Simulation summary

| crystal | symmetry | case | observed | functional | remark | result |
|---|---|---|---|---|---|---|
| Sn3Te4 | R-3m | ε_biax = -0.75% in the (0001) plane | - | HSE06 | - | density of states within about 0.2 eV of the Fermi level 0.179 states/eV per atom |
| NbB3 | R-3m | - | - | GGA-PBEsol | - | volume 8.9 Å³ per atom |
| Ca4Ir2RuPtN4 | Fmmm | - | - | PET-OMat-S (machine-learned potential) | - | volume 16.8 Å³ per atom |
| TiZrCN | P4/mmm | - | - | GGA-PBEsol | without LO-TO splitting | top optical phonon 645 cm⁻¹ |
| Pd2Cu7Sn3 | Imm2 | - | - | HSE06 | - | volume 14.8 Å³ per atom |
| Y3NiIn5 | P-62m | - | - | r²SCAN | - | volume 23.5 Å³ per atom |
| Pd2Sn3 | P6_3/mmc | - | - | GGA-PBEsol | - | density of states within about 0.2 eV of the Fermi level 0.331 states/eV per atom |
| Ta2NbGe3C6 | P3m1 | - | - | GGA-PBEsol | - | elastic constant C33 361.5 GPa; elastic constant C44 34.94 GPa; Poisson's ratio (Hill average) 0.331; longitudinal speed of sound in a polycrystal 6.018 km/s; transverse speed of sound in a polycrystal 3.028 km/s; elastic Debye temperature 429.8 K |
| Ba2FeF6 | I4/mmm | (101)-layered antiferromagnetic order | - | GGA-PBEsol | - | volume 15.1 Å³ per atom |
| SrMnSb2 | P4/nmm | - | - | SCAN+rVV10 | - | calculated band gap 0.00 eV |
| Al2LaSi2 | P4/mmm | - | - | GGA-PBEsol | - | volume 19.0 Å³ per atom |
| C20H16Cl4Cu4As4 | P-1 | - | - | LDA | - | calculated smallest direct gap 1.514 eV |
| CaSnO3 | I4/mcm | - | CaSnO3 (Pnma): optical gap = 4.44 eV (at an unstated temperature) | HSE06 | - | calculated band gap 4.06 eV |
| ZrGeO4 | C2/m | - | - | SCAN | - | hole mass (harmonic mean over directions) 2.445 m_e |
| ordered Hg0.25Mg0.75S0.875Se0.125 | P3m1 | - | - | GGA-PBEsol | - | hole mass (harmonic mean over directions) 0.460 m_e |
| C6H6O4 | P2_1 | under an applied pressure of 4 GPa | - | HSE06+D3 | - | calculated band gap 4.44 eV |